## spinel CoCr₂O₄
r2SCAN+U results
max. atomic moment: 2.48 μB
magnetization: 0.48 T
lowest energy among non-FM spin configurations, referenced to FM: -50 meV per magnetic atom
measured: net moment = 0.0114 μB/atom (the net moment of a conical spiral, on a single crystal)

## Na2CdO2 (I4/mmm)
G0W0 from r2SCAN (with r2SCAN's spin-orbit coupling added) results
calculated smallest direct gap from G0W0 with spin-orbit coupling: 3.44 eV
calculated offset of the smallest direct gap above the band gap in G0W0 with SOC: 0.15 eV

## AgAu2Sc6Ga3O15 (P-6m2)
r2SCAN results
magnetic moment per atom: 0.0 μ_B/atom

## CsPt₅₀ (I4/m)
PBEsol results
ρ_calc: 21.05 g cm⁻³
E_hull (compound itself excluded from the hull): 104 meV per atom
density of states at the Fermi level: 1.91 per eV per atom

## antiperovskite Fe₃InN(100) surface
r2SCAN results
surface energy σ: 1.2 J/m^2

## BeSi₃O₇ (Aem2), H interstitial defect (Hᵢ)
the study of a defect (r2SCAN, against HSE06's band edges) results
E_form (mid-gap Fermi level, growth conditions favoring the defect): 1.67 eV

## YHf₂O₅Cl (P2₁/c)
r2SCAN+rVV10 results
shear modulus of elasticity: 58 GPa
Young's modulus E: 141 GPa

## NaBiS2 (I41/amd)
r2SCAN results
ρ_calc: 5.26 g cm⁻³
E_hull (compound itself excluded from the hull): 24 meV per atom
E_coh: 3.17 eV per atom

## CuBe₂P₂N₅ (Cmc2₁)
r2SCAN+rVV10 results
calculated E_gap: 3.3 eV

## W₅ReSi₁₂ (Cmme)
r2SCAN results
cell volume per atom: 13 Å³/atom

## CaLaN3 (P4/nmm), (001) surface
r2SCAN results
surface energy σ: 0.5 J/m^2

## Ca₅Au₂Pb₄(110) surface (Pbam)
r2SCAN results
surface energy σ: 0.7 J/m^2

## Gd₄NiHf₂O₁₂ (P1)
r2SCAN results
cell volume per atom: 13 Å³/atom

## AgBiS₂ (P3m1)
r2SCAN results
formation energy per atom: -0.3 eV per atom
measured: AgBiS2 (phase not stated): formation enthalpy = -118.6 kJ/mol (298 K, EMF)

## Se8S (C2), (11-1) surface
r2SCAN+rVV10 results
surface energy σ: 0.2 J/m^2

## calcite-type AlBO₃ (R3̄c)
HSE06 results
calculated direct band gap: 8.05 eV

## Ca₂WTeO₈ (P2/c), neutral O vacancy (V(O)), O-rich limit
r2SCAN results
defect formation energy: 2.1 eV

## CaGe₃Se₆ (R3)
r2SCAN results
formation energy per atom: -0.6 eV per atom

## K3PtO4 (C2/m), (111) surface
r2SCAN results
remark: perhaps lowered by a distortion
surface energy σ: 0.2 J/m^2

## CsBaSr₂Mg₇Al₉N₁₆(11̄0) surface (P1)
r2SCAN results
remark: may be polar
surface energy σ: 1.2 J/m^2

## Sr₃Ca₃Mn₅TiO₁₈ (I4̄)
r2SCAN+U results
cell volume per atom: 11 Å³/atom

## Co₅(TeO₆)(TeO₃)₂ (P3)
r2SCAN+U+rVV10 results
formation energy per atom: -1.2 eV per atom

## HfV5O14 (Pca21)
r2SCAN+U results
compression modulus: 60 GPa

## Sc₃Hf₄N₈(001) surface (C2/m)
r2SCAN results
surface energy σ: 1.4 J/m^2